When orthorhombic TaNb5AsP5 (space group Imm2, #44) is calculated with hybrid DFT (HSE06) (remark: doubtful: it includes the strain energy of another functional's geometry), the ΔH_f is -1.11 eV atom⁻¹. We ran DFT (LDA) on L10 VIr and found that its lowest zone-center optical phonon frequency (negative if imaginary) is 181.2 1/cm. Experiment gives Mg2Y (P63/mmc) a volume of 25.65 Å³/atom (diffraction). We ran DFT (PBEsol) on Mg2Y (space group Fd-3m) and found that its cell volume per atom is 25.3 Å³/atom. When orthorhombic MgAgAsO4 (space group Cmcm, #63) is calculated with DFT (r2SCAN), the cell volume per atom is 12.0 Å³/atom. We ran r2SCAN+D3(BJ) on 2H-tungsten(IV) selenide (+0.75% equibiaxial strain in (0001)) and found that its lowest zone-center optical phonon frequency (negative if imaginary) is 22.41 1/cm. We ran MS1 on monoclinic ordered Sn0.4Ge0.6Se0.4S0.6 (space group Cm, #8) (remark: doubtful: it includes the strain energy of another functional's geometry) and found that its ΔH_f is -0.18 eV atom⁻¹. When orthorhombic ordered Ba0.5Sr0.5O2 (space group Pmmm, #47) ((1+1) SL) is calculated with mBEEF (remark: doubtful), the hole effective mass (harmonic mean over directions) is 1.173 m_e. We ran PET-OMat-S (machine-learned potential) on Ti6AgSn (space group P-6m2) (remark: without LO-TO splitting) and found that its ω_max(Γ) is 258 1/cm. We ran WC on MgPtAgIn (space group F-43m) (on the lattice of MgPtCuIn) and found that its electronic density of states near the Fermi level (within about 0.2 eV) is 0.278 states/eV per atom and its ⟨v_F⟩ is 11.97 10⁵ m/s. When hexagonal Cs2AgAuTe2 (space group P-6m2, #187) (+1% [0001] uniaxial strain) is calculated with DFT (r2SCAN), the mean transverse normal strain is -0.111 %. When CdHg4Te5 (space group I-4m2) is calculated with Stillinger-Weber (force field), the incompressibility is 42 GPa. When B2Al2N3As (space group Cmm2) is calculated with r2SCAN+D4, the electronic density of states near the Fermi level (within about 0.2 eV) is 0.066 states/eV per atom. We ran DFT (PBEsol) on In2Au3Sb5 (space group R3m) (remark: without LO-TO splitting) and found that its ω_max(Γ) is 166 1/cm. We ran PET-OMAD-S (machine-learned potential) on cubic Li2PdIn (space group F-43m, #216) and found that its cell volume per atom is 15.7 Å³/atom. We ran DFT (PBEsol) on tetragonal ordered AlAs0.4Sb0.6 (space group I-4m2, #119) and found that its ΔH_f is -0.22 eV atom⁻¹. We ran MACE-MPA-0+D3(BJ) (machine-learned potential) on In2GaAlAs4 (space group Cm) and found that its cell volume per atom is 25.6 Å³/atom. When Ga2TaAsO8 (space group Cmmm) (-1.2% biaxial strain in the (010) plane) is calculated with DFT (PBEsol), the cell volume per atom is 10.1 Å³/atom. When orthorhombic PbCd4Se5 (space group Imm2, #44) is calculated with PET-MAD-S 1.6+D3(BJ) (machine-learned potential), the Γ-point frequency of the computational cell's topmost phonon branch is 189.4 1/cm. When ilmenite-type calcium metastannate (-1% [11-20] uniaxial strain) is calculated with r2SCAN+D3(BJ)-ATM, the strain energy per atom is 0.710 meV/atom and the uniaxial stress σ (positive in tension) is -1.692 GPa. Experiment gives SiO2 (P3221) a volume of 12.58 Å³/atom (298 K, diffraction). We ran PET-OMAD-S (machine-learned potential) on monoclinic SiO2 (silicon(IV) oxide) (space group P21/c, #14) and found that its cell volume per atom is 15.1 Å³/atom. We ran hybrid DFT (HSE06) on monoclinic ordered MgYCuAs1.5P0.5 (space group Cm, #8) and found that its ΔH_f is -1.02 eV atom⁻¹. We ran r2SCAN-L on In4C3 (space group R-3m) and found that its calculated electronic band gap is 0.00 eV. When tetragonal FeCuN (space group P4/nmm, #129) is calculated with DFT (r2SCAN) (remark: doubtful), the ΔH_f is 0.14 eV atom⁻¹. When HfAgCu (space group I4mm) is calculated with hybrid DFT (HSE06), the lowest zone-center optical phonon frequency (negative if imaginary) is 125.0 1/cm. When rhombohedral ordered MoS0.5Se0.5Te (space group R3m, #160) (+1.2% equibiaxial strain in (0001)) is calculated with revPBE0, the calculated E_g^dir is 1.993 eV. When orthorhombic SrAl2S2Se2 (space group Cccm, #66) is calculated with PBEsol+D3(BJ), the hole effective mass (harmonic mean over directions) is 0.754 m_e. We ran PET-OMat-S (machine-learned potential) on trigonal MgHg2SeTe2 (space group P3m1, #156) and found that its C44 is 7.82 GPa, its polycrystalline Poisson's ratio ν (Hill average) is 0.367, its aggregate compressional wave velocity V_P is 2.829 km s⁻¹, its v_t (polycrystal) is 1.295 km s⁻¹ and its θ_D from elastic constants is 134.1 K. We ran DFT (r2SCAN) on trigonal NaLi2LaP2 (space group P-3m1, #164) and found that its orientation-averaged phonon thermal conductivity at 300 K is 3.045 W/(m K), its in-plane (⊥ c) lattice thermal conductivity at 300 K is 3.642 W/(m K), its lattice contribution to the c-axis thermal conductivity at 300 K is 1.851 W/(m K) and its Tr(κ_L)/3 at 300 K with zero isotopic mass variance is 3.061 W/(m K). Experimentally, unstrained MoN (P63mc) has a band gap of 0 eV (a metal, no gap). We ran DFT (r2SCAN) on hexagonal MoN (molybdenum mononitride) (space group P63/mmc, #194) (-0.75% [0001] uniaxial strain) and found that its calculated electronic band gap is 0.00 eV. When rhombohedral ordered Mg0.6Zn0.4Se (space group R-3m, #166) is calculated with DFT (PBEsol) (remark: without LO-TO splitting), the ω_max(Γ) is 323 1/cm. We ran MGGAC on Ba2MgS2Br2 (space group I4/mmm) and found that its calculated electronic band gap is 3.34 eV. We ran LAK on TaAu3 (space group P63/mmc) and found that its electronic density of states near the Fermi level (within about 0.2 eV) is 0.755 states/eV per atom.